tetragonal WMoO6 [No. 99], -1% biaxial strain parallel to (001) by PET-MAD-S 1.6 (machine-learned potential) -> frequency of the lowest Γ-point optical mode (negative values denote imaginary frequencies) -126.5 cm⁻¹
NbSiC2 [P3m1] by GGA-PBE -> V/N 12 A^3/atom
hexagonal TaNbC2 [No. 187], pressure: 3 GPa by GGA-PBEsol -> V/N 11 A^3/atom
HfTe2, sheet by PW91 -> average DOS within approximately ±0.2 eV of the Fermi level 0.236 states/eV per atom
hexagonal CrN [No. 187] by PET-MAD-S 1.6 (machine-learned potential) (remark: without LO-TO splitting) -> maximum zone-center phonon frequency (no LO-TO splitting) 547 cm⁻¹; vs experiment: CrN (Fm-3m): highest zone-centre phonon 403 cm⁻¹ (film, 300 K, far-infrared ellipsometry)
tetragonal MgSnS2 [No. 129], pressure: 6 GPa by r2SCAN+rVV10 -> lattice parameter along the a axis 4.788 Å, c-axis length 7.325 Å, ρ 4.096 g/cm³, average nearest-neighbor distance 2.554 Å, minimum first-shell distance around Mg 2.446 Å, distance from magnesium to the furthest atom in its first coordination sphere 2.446 Å
tetragonal Fe2Co3Ni3 [No. 99] by SevenNet-0 (machine-learned potential) -> V/N 11 A^3/atom
cubic ZnCd3O4 [No. 215] by r2SCAN+rVV10 -> V/N 15 A^3/atom
orthorhombic Pd3Bi2CuSn2 [No. 25] by MACE-MPA-0 (machine-learned potential) -> frequency of the lowest Γ-point optical mode (negative values denote imaginary frequencies) 20.70 cm⁻¹
Mo2N [I41/amd], -1% biaxial strain in the (110) plane by GGA-PBE -> average DOS within approximately ±0.2 eV of the Fermi level 0.687 states/eV per atom, strain energy 3.833 meV atom⁻¹, average in-plane stress (tensile positive) -5.048 GPa
orthorhombic Pb2ZrTiO6 [No. 25], ε_biax = +1% in the (001) plane, all other strains zero by HSE03 -> calculated smallest valence-to-conduction band gap at the same k-point 3.397 eV
cubic RuSi2 [No. 225], at the lattice parameters of NiSi2 by PET-OMat-S (machine-learned potential) -> incompressibility 281 GPa
cubic Mg2Pb [No. 225], ε_biax = +1.5% in the (001) plane, all other strains zero by PET-OMat-S (machine-learned potential) -> strain energy 3.215 meV atom⁻¹, average in-plane stress (tensile positive) 1.261 GPa
rhombohedral BiMn2SbO6 [No. 146], +0.75% biaxial strain parallel to (0001) by PBE+U -> net magnetic moment μ 0.8 μ_B/atom
monoclinic Sn4Ge4SeTe7 [No. 8], ε_biax = -2.25% in the (100) plane, all other strains zero by GGA-PBEsol -> strain energy 9.860 meV atom⁻¹, average in-plane stress (tensile positive) -2.505 GPa
SnGeO4 [Cmmm], +2% biaxial strain in the (001) plane by rigid-ion Morse (force field) -> frequency of the lowest Γ-point optical mode (negative values denote imaginary frequencies) 169.8 cm⁻¹